With LDA, we obtain for HfTi2Pt (space group Ama2) a D(E) averaged from about 0.2 eV below to about 0.2 eV above E_F of 1.257 states/eV per atom.
Calculations on BaCu2Si (space group Pmmn) (with the lattice vectors of BaNi2Si) with r²SCAN yield a mean nearest-neighbour (NN) spacing of 2.576 Å and a ⟨d_NN⟩ (Cu site, 6-fold coordination) of 2.417 Å.
With EAM (force field), we obtain for Au7Pt2 (space group P-31m) a C44 of 23.03 GPa, a ν_H of 0.421, a longitudinal sound speed in the polycrystalline material of 3.223 km s⁻¹, a shear sound speed (polycrystalline) of 1.192 km s⁻¹ and a θ_D from elastic constants of 158.2 K.
With PBEsol, we obtain for GaAl4BP6 (space group Cm) a cell volume per atom of 18.8 Å^3/atom.
Calculations on BaGa2Se4 (space group Cccm) ((010) plane strained biaxially by +2.25%) with r²SCAN yield a cell volume per atom of 30.3 Å^3/atom.
With PET-MAD-S 1.6 (machine-learned potential), we obtain for TaRuCu3Pt (space group Cc) a shear sound speed (polycrystalline) of 2.518 km s⁻¹ and a θ_D from elastic constants of 353.2 K.
With HSE06, we obtain for Hf4Ti2SiGe3 (space group Amm2) (+1.2% uniaxial strain along [100]) a calculated band-gap energy of 0.00 eV.
With HSE06, we obtain for NiCdF6 (space group R-3) ([0001] axis strained uniaxially by +1%) a calculated min. direct gap of 3.851 eV and a directionally averaged hole effective mass (harmonic mean) of 3.303 m₀.
With SevenNet-l3i5 (machine-learned potential), we obtain for ZnCdO4 (space group P2_1/c) a K_0 of 117 GPa.
With MS-PBEl, we obtain for WZnAl2 (space group I-4m2) a D(E) averaged from about 0.2 eV below to about 0.2 eV above E_F of 0.128 states/eV per atom and a relative energy vs. the I4/mmm polymorph of 27.19 meV/atom.
With PBEsol, we obtain for MgSc2O (space group R-3m) a D(E) averaged from about 0.2 eV below to about 0.2 eV above E_F of 0.598 states/eV per atom, an average Fermi velocity of 2.584 10⁵ m/s, a G_VRH of 42.08 GPa, an aggregate Young's modulus Y (VRH) of 107.5 GPa, a C11 of 179.9 GPa and a C12 of 33.55 GPa.
Calculations on HfNi2Al5 (space group I4/mmm) (-1.5% biaxial strain in the (001) plane) with r2SCAN+rVV10 yield a cell volume per atom of 13.9 Å^3/atom.
With AK13, we obtain for 15R-SiC a directionally averaged hole effective mass (harmonic mean) of 0.652 m₀. Experimentally, SiC (alpha, wurtzite, P63mc) has a hole mass of 1 m_e (300 K).
With optB88-vdW, we obtain for BiFeO3 (space group P4mm) a maximum local spin moment of 3.676 Bohr magnetons. Experimentally, BiFeO3 (rhombohedrally distorted perovskite, R3c) has an ordered moment of 4.11 μB (single crystal, for Fe).
Calculations on K2Ge2Se5 (space group P21/c) with vdW-DF-C09 yield an effective mass of electrons of 0.36 m₀.
With r2SCAN+D3(BJ), we obtain for C4Br2F6Te (space group C2/c) (under an applied pressure of 3 GPa) a cell volume per atom of 15.3 Å^3/atom.
With AM05, we obtain for Sc3PtGa5 (space group P-62m) (remark: doubtful: it includes the strain energy of another functional's geometry) a ΔH_f of -0.84 eV atom⁻¹.
With PBEsol, we obtain for RuInO4 (space group P2_1/c) (+3% (001) biaxial strain, out-of-plane dimension fixed) a magnetization M of 0.18 μB/atom.
Calculations on Ba4SbTe2I (space group F222) with PET-OMat-S (machine-learned potential) yield a relative energy vs. I4/mmm ordering of 18.17 meV/atom.
Calculations on UFe2P2 (space group P4/nmm) ((001) plane strained biaxially by +1%) with optB86b-vdW yield a magnetization M of 0.06 μB/atom.
With PBEsol, we obtain for K2NiF4-type Sr2SnO4 (space group I4/mmm) a cell volume per atom of 14.7 Å^3/atom.
Calculations on YAlSi2 (space group P-3m1) with PBEsol yield a cell volume per atom of 19.2 Å^3/atom.
Calculations on Ba5Ga5Sn (space group P-6m2) ((0001) plane strained biaxially by -2.4%) with PET-OMat-S (machine-learned potential) yield an E(ε) − E(0) of 6.597 meV/atom and a mean in-plane stress (negative in compression) of -1.464 GPa.
Calculations on Zn2Ti2SnO8 (space group C2/m) with SevenNet-0 (machine-learned potential) yield a G_VRH of 44.05 GPa, an aggregate Young's modulus Y (VRH) of 118.2 GPa, a ν_H of 0.342, a longitudinal sound speed in the polycrystalline material of 6.042 km s⁻¹, a shear sound speed (polycrystalline) of 2.961 km s⁻¹ and a θ_D from elastic constants of 432.1 K.